Compound, Symmetry, Case, experiment, Method, Remark, Result
Mg2STe, P63mc, -, -, PBEsol, -, lowest optical phonon at the zone centre (negative if imaginary) 29.97 cm⁻¹
potassium magnesium fluoride fluoroperovskite, -, "+1% biaxial strain in the (110) plane, other dimensions held", "KMgF3 (Pm-3m): highest zone-centre phonon = 457 cm⁻¹ (at room temperature, by far-infrared reflectivity, on a single crystal)", PBE, without LO-TO splitting, highest zone-center phonon 414 cm⁻¹
intermetallic W2Cu, "Fm-3m, #225", -, -, EAM (force field), -, lowest optical phonon at the zone centre (negative if imaginary) 152.6 cm⁻¹
MnFePtCo5, Pmmm, -, -, r2SCAN, -, magnetic moment 2.0 μB per atom
niobium tungsten molybdenum silicide (NbWMo2Si8), "I-4m2, #119", -, -, PET-OMAD-S (machine-learned potential), -, formation energy -0.5 eV per atom
InGaAsN, "P3m1, #156", -, -, LDA, -, lowest optical phonon at the zone centre (negative if imaginary) 35.33 cm⁻¹
GaInAsSb, "R3m, #160", -, -, PBE, -, formation energy -0.2 eV per atom
WC-type niobium nitride, -, -3% biaxial strain in the (0001) plane, unstrained NbN (P-6m2): volume = 10.44 Å³/atom (diffraction), LAK, -, volume 11 Å³ per atom
silver iodide (Ag2I3), "R-3c, #167", -, -, PET-MAD-S 1.6 (machine-learned potential), -, formation energy -0.4 eV per atom
CdPtSeTe, "P4/mmm, #123", on the lattice of PtGeSeTe, -, PBEsol, -, density of states within about 0.2 eV of the Fermi level 0.373 states/eV per atom
In2NP, "R-3m, #166", -, -, r2SCAN, -, calculated band gap 0.0 eV
KAs4O6I, P6/mmm, +0.5% biaxial strain in the (0001) plane, -, PBE, -, electron effective mass 0.37 electron masses
intermetallic Re3Fe3Pd2, "Amm2, #38", -, -, PBEsol, -, formation energy 0.1 eV per atom
yttrium indium aluminum oxide (YIn2AlO6), "R3, #146", +1.6% uniaxial strain along [0001], -, PBE, -, volume 13 Å³ per atom
Zn3CdS3Se, "R3m, #160", +1% biaxial strain in the (0001) plane, -, PBEsol, -, lowest optical phonon at the zone centre (negative if imaginary) 62.00 cm⁻¹; mean electronic relative permittivity 6.535; long-wavelength refractive index (mean over directions) 2.556
magnesium copper oxide (MgCu3O4), "P3m1, #156", -, -, MACE-MPA-0 (machine-learned potential), -, bulk modulus 127 GPa
HfTiO4, Pc, -, "HfTiO4 (orthorhombic alpha-PbO2 type, disordered, Pbcn): formation enthalpy = -2034 kJ/mol (powder, 298 K, oxide-melt solution calorimetry with tabulated oxide enthalpies)", PBEsol, doubtful: it includes the strain energy of another functional's geometry, formation energy -3.4 eV per atom
wurtzite boron phosphide, "P63mc, #186", -3% uniaxial strain along [11-20], -, PBE, -, mean transverse strain 0.278 %
lead nickel telluride (Pb3NiTe4), "R3m, #160", -, -, LDA, -, volume 29 Å³ per atom
Co3PtPdNi, Pmm2, -, -, PET-OMat-S (machine-learned potential), without LO-TO splitting, highest zone-center phonon 241 cm⁻¹
zinc hafnium tin oxide (Zn2HfSnO6), "R3, #146", +1.6% biaxial strain in the (10-10) plane, -, r2SCAN, -, electron effective mass 0.31 electron masses
hcp nickel, "P63/mmc, #194", -, -, r2SCAN, -, lowest optical phonon at the zone centre (negative if imaginary) 111.1 cm⁻¹
MgFe2O4, I41/amd, "+2.4% biaxial strain in the (100) plane, other dimensions held", "unstrained MgFe2O4 (spinel, Fd-3m): saturation moment per atom = 0.157 μB (0 K)", PBEsol, -, magnetic moment 0.0 μB per atom
titanium vanadium niobium oxide (Ti2VNb6O21), "Cm, #8", -, -, r2SCAN, -, largest spin moment on one atom 1.010 μB